DFT results

When orthorhombic Ce$_4$Se$_3$O$_4$ [Amm2] is calculated with PBEsol, the net spin moment is 0.18 μ_B/atom.
When cubic KNaZn$_2$F$_6$ [Fm$\bar{3}$m] (+3% strain applied along the [001] axis) is calculated with PBE, the crystallographic density D$_x$ is 3.655 g cm⁻³, the ⟨d$_{NN}$⟩ is 2.216 Å, the minimum first-shell coordination distance d$_{min}$ of K is 2.874 Å, the longest K bond length in the first coordination shell is 2.929 Å and the average strain perpendicular to the loading direction is -0.770 %.
We ran PBEsol on tetragonal Pb$_3$Ti$_2$SnO$_9$ [P4mm] (+1% equibiaxial strain in (100)) and found that its volume per atom is 13.0 A^3/atom.
When NbZr2Al3N6 [P3m1] is calculated with MACE-MPA-0 (machine-learned potential), the volume per atom is 10.3 A^3/atom.
When tetragonal Ge$_2$Si [I$\bar{4}$m2] is calculated with LDA, the electron band mass is 0.26 mₑ.
When CdHg2Se3 [Cm] is calculated with r²SCAN (remark: doubtful: it includes the strain energy of another functional's geometry), the E$_{form}$ is -0.40 eV atom⁻¹.
We ran r²SCAN on ScBiO4 [I-4] (remark: doubtful) and found that its electron band mass is 2.78 mₑ.
We ran PBE on rhombohedral Pb$_2$TeS [R$\bar{3}$m] (-1.5% equibiaxial strain in (0001)) and found that its relative change in the (0001) interplanar spacing is 1.520 %.
When M'-type yttrium tantalate (+1.5% equibiaxial strain in (100)) is calculated with PBEsol, the longest O bond length in the first coordination shell is 1.992 Å and the relative change in the (100) interplanar spacing is -1.020 %.
We ran PBE on hexagonal WC (tungsten carbide) [P$\bar{6}$m2] (with the lattice vectors of NbC) and found that its ⟨d$_{NN}$⟩ is 2.277 Å and its average distance from the W site to its 6 nearest neighbors is 2.277 Å.
We ran PBE on tetragonal LaLuAl$_2$O$_6$ [P4/mmm] and found that its volume per atom is 10.5 A^3/atom.
We ran HSE06@PBE on PbSrHf2O6 [P4mm] and found that its computed energy gap is 4.49 eV.
When hcp nickel is calculated with PBE, the DOS within ~0.2 eV of E$_F$ is 2.062 states/eV per atom, the spin polarization near the Fermi level is -83.33 % and the maximum atom-resolved spin moment is 0.691 Bohr magnetons. As measured, Ni (Fm-3m) has an ordered moment of 0.6 μB (for Ni, reduced to saturation at 0 K).
We ran PET-OMat-S (machine-learned potential) on trigonal CdZnTe$_2$ [P3m1] and found that its bulk elastic modulus is 37 GPa.
We ran SevenNet-0 (machine-learned potential) on AgAl [P-6m2] (-2% biaxial strain in the (0001) plane) and found that its strain energy is 4.152 meV/atom and its half-trace of the in-plane stress tensor (compression negative) is -2.008 GPa.
When orthorhombic VTa$_3$Si$_4$ [Pmm2] is calculated with rev-vdW-DF2, the DOS within ~0.2 eV of E$_F$ is 0.394 states/eV per atom.
We ran PBE on CuCo4AlSe8 [F-43m] (-1.5% uniaxial strain along [111]) and found that its volume per atom is 18.5 A^3/atom.
We ran MS2 on YLaSi2O7 [C2] (remark: doubtful: it includes the strain energy of another functional's geometry) and found that its E$_{form}$ is -3.37 eV atom⁻¹.
When monoclinic Nb$_2$AsP$_3$ [Cm] (-2.25% strain applied along the [001] axis) is calculated with MACE-MPA-0 (machine-learned potential), the volume per atom is 16.3 A^3/atom.
When monoclinic Na$_2$MgGeO$_4$ [C2/m] is calculated with PBEsol, the volume per atom is 10.3 A^3/atom.
We ran PET-MAD-S 1.6 (machine-learned potential) on CaGaScN2 [R3m] and found that its volume per atom is 14.1 A^3/atom.
We ran SevenNet-0 (machine-learned potential) on SrSnS2 [P21/c] and found that its isotropic shear modulus μ (Hill approximation) is 12.13 GPa, its Young's modulus E in the Hill approximation is 31.97 GPa, its Poisson's ratio (Voigt–Reuss–Hill average) is 0.318, its longitudinal wave velocity of the polycrystalline aggregate is 3.341 km s⁻¹, its transverse acoustic velocity v$_T$ in polycrystalline form is 1.726 km s⁻¹ and its Θ$_D$ (elastic) is 190.4 K.
We ran PBE on rhombohedral MnNiC$_2$O$_6$ [R$\bar{3}$] and found that its E$_{form}$ is -1.31 eV atom⁻¹.
When tetragonal Fe$_2$Co$_3$Ni$_3$ [P4mm] is calculated with PBEsol, the DOS within ~0.2 eV of E$_F$ is 0.812 states/eV per atom, the spin polarization near the Fermi level is -52.92 % and the maximum atom-resolved spin moment is 2.691 Bohr magnetons.